Calculated properties

crystal  symmetry  system  measured  method  V/N [Å³ per atom]
As2CuZr2  P6_3/mmc  -  -  DFT (PBEsol)  17
S2Sn  I-42d  -  -  DFT (r2SCAN)  29
Ga2STe  P6_3mc  -  -  r2SCAN+D3(BJ)  26
wurtzite SZn  P6_3mc  -  volume 19.81 Å³/atom (diffraction)  CHGNet 0.3.0 (machine-learned potential)  20
CCa3Mg  Pm-3m  -  -  DFT (PBEsol)  27
S2Ti  R-3m  -  S2Ti (C2/m): volume 39.12 Å³/atom (diffraction)  r2SCAN+rVV10  20
Cu4Ge2TeSSe4  Cm  2 + 2 superlattice  -  DFT (PBEsol)  21
AsHf4PSc2  Amm2  SL with (m, n) = (1, 1)  -  DFT (PBEsol)  19
AsGa3P2  I-4m2  -  -  MACE-MPA-0 (machine-learned potential)  22
Fe6RuIr  P-6m2  1 + 1 superlattice  -  DFT (r2SCAN)  11
PtRuV2  Pmmm  SL with (m, n) = (1, 1)  -  SevenNet-l3i5 (machine-learned potential)  14
CdN3TaZn  Cm  SL with (m, n) = (1, 1)  -  PET-OMAD-S (machine-learned potential)  14